SrAg2S2 [P-3m1]
functional: GGA-PBEsol
V/N: 21.3 Å³/atom

Ga2Pd [I4/mcm, no. 140]
functional: PET-MAD-S 1.6 (machine-learned potential)
V/N: 16.1 Å³/atom

HfN2VZr [R3m, no. 160]
functional: GGA-PBEsol
V/N: 12.4 Å³/atom

GeO4Si [P1, no. 1], biaxial ε_∥ = +0.5%, (100) plane
functional: GGA-PBEsol
V/N: 13.3 Å³/atom

Ba2O4Si [Fddd, no. 70]
functional: r²SCAN
V/N: 17.5 Å³/atom
measured: Ba2O4Si (Pnma): volume 15.84 Å³/atom (diffraction)

hcp Mg [P63/mmc], -1.2% uniaxial strain along [11-20]
functional: EAM (force field)
V/N: 22.6 Å³/atom
measured: unstrained Mg (P63/mmc): volume 23.79 Å³/atom (diffraction)

Ga6HfMg [P4/mmm, no. 123]
functional: MACE-MPA-0 (machine-learned potential)
V/N: 17.6 Å³/atom

CdMgS2 [Pmn21, no. 31], uniaxially strained by -2.4% along [001]
functional: optB88-vdW
V/N: 24.1 Å³/atom

CMoV [P2/m, no. 10]
functional: GGA-PBEsol
V/N: 11.4 Å³/atom

CaMg5As4 [P-3m1]
functional: MS1
V/N: 22.5 Å³/atom

Pb2Ti3O8 [C2/m]
functional: DFT-LDA
V/N: 13.1 Å³/atom

Ag2LaPt3 [Cmmm, no. 65]
functional: BEEF-vdW
V/N: 20.5 Å³/atom

Br2CdCl2K2 [C2/m, no. 12]
functional: vdW-DF2
V/N: 32.3 Å³/atom

V5Pd [Cmmm]
functional: PET-OMAD-S (machine-learned potential)
V/N: 13.2 Å³/atom

Pb2Se3TeZn2 [R3m, no. 160]
functional: PET-OMAD-S (machine-learned potential)
V/N: 30.7 Å³/atom

Al2S3 [I41md, no. 109]
functional: GGA-PBEsol
V/N: 23.6 Å³/atom